Simulation summary

When PdNb2Te6 (C2/m) is calculated with rVV10, the bulk modulus is 34 GPa.

We ran vdW-DF3-opt2 on VIr3 (P63/mmc) and found that its volume is 14 Å³ per atom. Experiment gives VIr3 (Pm-3m) a volume of 13.83 Å³/atom (diffraction).

When wurtzite SiGe is calculated with PET-MAD-S 1.6 (machine-learned potential), the mean lattice thermal conductivity at 300 K is 139.4 W/(m K), the lattice thermal conductivity across the c axis at 300 K is 141.3 W/(m K), the lattice thermal conductivity along the c axis at 300 K is 135.7 W/(m K) and the mean lattice thermal conductivity at 300 K with a single isotope of each element is 201.0 W/(m K).

We ran HSE06 on Ti2V3 (Fmmm) and found that its density of states within about 0.2 eV of the Fermi level is 1.161 states/eV per atom.

When Sr2BaAl (P4mm) is calculated with SevenNet-0 (machine-learned potential), the volume is 45 Å³ per atom.

We ran MACE-MPA-0 (machine-learned potential) on CaZn2Ge2 (C2/m) (remark: doubtful) and found that its bulk modulus is 59 GPa.

We ran AM05 on HgN2 (C2/m) and found that its electron effective mass is 0.17 electron masses.

We ran r2SCAN+D3(BJ) on SrMg4Sc (F-43m) and found that its formation energy is 0.0 eV per atom.